First-principles data

According to r2SCAN meta-GGA, thallium antimony telluride (#166) has an incompressibility of 33 GPa. According to HSE06 hybrid DFT, HgTlF3 (#62) has a computed E_g of 3.74 eV. At the r2SCAN meta-GGA level, FeLaGe3 (#107) shows a mean atomic volume of 19.2 Å³/atom. Experimentally, it has a volume of 19.01 Å³/atom (295 K, diffraction). According to r2SCAN meta-GGA, Hf2ZnAl3 (R-3m) has an incompressibility of 128 GPa. According to r2SCAN meta-GGA, SnSr2S4 (#40) has a mean atomic volume of 27.3 Å³/atom. Measurements on it find a volume of 26.61 Å³/atom (diffraction). According to r2SCAN meta-GGA, FeW4Si2B (#140) has a mean atomic volume of 12.9 Å³/atom. At the r2SCAN meta-GGA level, CdCo2O4 (Fd-3m) shows a magnetic moment per atom of 0.00 μB/atom. At the HSEsol level, CsTlWO4 (Pnma) shows a computed E_g of 4.81 eV. At the r²SCAN+rVV10 level, HgRbSbSe3 (#14) shows a mean atomic volume of 30.8 Å³/atom. When HgRbSbSe3 (P21/c) is measured, the volume is 30.79 Å³/atom (diffraction). At the r²SCAN+U level, Ge2VO6 (#136) shows a maximum altermagnetic spin splitting of 0.20 eV, an average AM spin splitting of 0.026 eV and a stabilization energy of the best altermagnetic state over the best non-altermagnetic state of 3.6 meV per magnetic atom. At the r²SCAN+rVV10 level, Sr(OH)F·H2O (#26) shows a computed E_g of 5.81 eV. At the r²SCAN+rVV10 level, thorium disilicide (#141) shows a mean atomic volume of 20.4 Å³/atom. In the lab, it shows a volume of 20.35 Å³/atom (diffraction).